Simulation summary

Compound  Symmetry  System  Method  Cell volume per atom [Å^3/atom]  experiment
Fe15Pt  Pm-3m, no. 221  -  MACE-MPA-0 (machine-learned potential)  12  -
SnHfSe2Te2  P3m1, no. 156  P = 1.5 GPa  r2SCAN+D3(BJ)  27  -
Nb9AsO25  P4/n, no. 85  +1.5% [110] uniaxial strain  PET-MAD-S 1.6 (machine-learned potential)  14  -
Ta3Cu5  P4/mmm  +0.8% biaxial strain in the (001) plane  MACE-MPA-0 (machine-learned potential)  14  -
BaTiTe3  P3m1  -  PET-OMat-S (machine-learned potential)  34  -
PdSn4  Ccce  +1% biaxial strain in the (001) plane  r2SCAN meta-GGA  24  unstrained PdSn4 (Ccce): volume = 23.55 Å³/atom (diffraction)
AuPd3  Cmmm, no. 65  -  EAM (force field)  15  -
Rh3HfB  Pm-3m, no. 221  -  vdW-DF2  15  -
In3AgHf4  I4/mmm, no. 139  -  r2SCAN meta-GGA  21  -
NiCoMoSi6  Imm2, no. 44  -  MACE-MPA-0 (machine-learned potential)  14  -
Sc4PSe3  I4/mmm, no. 139  -  AM05  19  -
BiMgRbCl6  P312, no. 149  P = 3 GPa  N12  27  -